Simulation summary

1. Y3Sb in P42/n: r2SCAN+rVV10 net magnetization 0.00 μB/atom
2. MgFeF5 in P21/c: r2SCAN+U net magnetization 0.00 μB/atom
3. TiPdZn6 in Amm2: r2SCAN meta-GGA net magnetization 0.00 μB/atom
4. Cs2CuF6 in I4/mmm: r2SCAN meta-GGA net magnetization 0.11 μB/atom
5. Zr5NiRu4 in P4/mmm: r2SCAN meta-GGA net magnetization 0.00 μB/atom
6. MgFeSn4 in I4/mcm: r2SCAN meta-GGA net magnetization 0.00 μB/atom
7. Rb3Na2AgF9 in C2/m: r2SCAN meta-GGA net magnetization 0.07 μB/atom
8. C18H34CoN4O14 in P-1: r2SCAN+rVV10 net magnetization 0.04 μB/atom
9. Rb3YNp2S6 in C2/m: r2SCAN+rVV10 net magnetization 0.67 μB/atom
10. CaFeIr in Imma: r2SCAN meta-GGA net magnetization 0.00 μB/atom
11. Hf2Co2Ga in P4/mbm: r2SCAN meta-GGA net magnetization 0.00 μB/atom
12. Co2Sn in Pnma: r2SCAN meta-GGA net magnetization 0.00 μB/atom; vs measured: Co2Sn (P63/mmc): saturation moment per atom 0.2667 μB (polycrystal, 10 K, magnetometry)
13. Ag3CrS4 in Pmn21: r2SCAN meta-GGA net magnetization 0.12 μB/atom
14. Cu2MnGe in P4/mmm: r2SCAN meta-GGA net magnetization 0.00 μB/atom; vs measured: Cu2MnGe (tetragonal): saturation moment per atom 0.71 μB (printed as average moment per Mn atom)
15. YCo2Al in Pmma: r2SCAN meta-GGA net magnetization 0.81 μB/atom
16. Sc5ZrRu4 in P4/mmm: r2SCAN meta-GGA net magnetization 0.07 μB/atom
17. Ag6NiBr12 in R-3: r2SCAN+U+rVV10 net magnetization 0.00 μB/atom
18. Hf2Zr3Co2 in C2/m: r2SCAN meta-GGA net magnetization 0.00 μB/atom
19. In2TaCl6 in I4/mmm: r2SCAN+rVV10 net magnetization 0.00 μB/atom
20. LiPuS2 in R-3m: r2SCAN meta-GGA net magnetization 1.25 μB/atom
21. LaCrPuO6 in P-31c: r2SCAN meta-GGA net magnetization 0.56 μB/atom
22. ZnCoO3 in P-1: r2SCAN+U net magnetization 0.00 μB/atom
23. HfMnSb in Pnma: r2SCAN meta-GGA net magnetization 0.00 μB/atom
24. SrGeRuO5 in C2/c: r2SCAN meta-GGA net magnetization 0.00 μB/atom